First-principles data

With HSE06+D3, we obtain for SeOF$_{2}$ (space group P2$_{1}$/m, monoclinic) a lowest zone-centre optic mode frequency (negative when imaginary) of 43.84 cm-1.
Calculations on GdAsO4 (space group I41/amd) (+2.25% shear strain between [110] and [001]) with HSE06 yield a lowest zone-centre optic mode frequency (negative when imaginary) of 99.72 cm-1.
Calculations on intermetallic BaAg$_{2}$Sn$_{3}$ (space group P6/mmm, hexagonal) with PET-OMat-S (machine-learned potential) yield a lowest zone-centre optic mode frequency (negative when imaginary) of 30.28 cm-1.
Calculations on calcite-type MgCO$_{3}$ (-1.5% strain applied along the [1$\bar{1}$00] axis) with PBEsol yield a lowest zone-centre optic mode frequency (negative when imaginary) of 212.1 cm-1, an isotropic average of the lattice thermal conductivity tensor at 300 K of 16.31 W/mK, a phonon thermal conductivity κ$_{ph}$ in the plane normal to c at 300 K of 16.41 W/mK, a phonon thermal conductivity along the c-axis at 300 K of 16.11 W/mK and an average κ$_{L}$ at 300 K (isotopically pure) of 16.64 W/mK. In the lab, MgCO3 (R-3c) shows a thermal conductivity of 7.95 W/(m K) (polycrystal, 99% dense, 308 K, measured on a machined disk). In the lab, unstrained MgCO3 (magnesite, R-3c) shows a thermal conductivity of 5.83 W/(m K) (polycrystal, 298 K, average over crystal orientations) and a thermal conductivity of 5.84 W/(m K) (293 K).
Calculations on Ti2AgAl8 (space group P4/mmm) with SevenNet-0 (machine-learned potential) yield a lowest zone-centre optic mode frequency (negative when imaginary) of 57.65 cm-1.
Calculations on C (space group Fd-3m) (-2.4% uniaxial strain along [111]) with r2SCAN yield a lowest zone-centre optic mode frequency (negative when imaginary) of 1329 cm-1, a mean high-frequency relative permittivity of 5.756, a static refractive index n(0) averaged over directions of 2.399 and a birefringence Δn (n$_{e}$ − n$_{o}$) of -0.057. Experiment gives unstrained C (diamond, Fd-3m) an electronic permittivity of 5.5 and a refractive index of 2.42 (at 514.5 nm). Experiment gives unstrained C (graphite, P63/mmc) a size of the birefringence of 0.5 (single crystal).
With PBEsol, we obtain for intermetallic PdGa (space group Pnma, orthorhombic) (lattice parameters set to PdSn values) a lowest zone-centre optic mode frequency (negative when imaginary) of 37.59 cm-1.
Calculations on Cr3Si-type V$_{3}$Pt (-1.5% strain applied along the [110] axis) with MEAM (force field) yield a lowest zone-centre optic mode frequency (negative when imaginary) of 102.7 cm-1.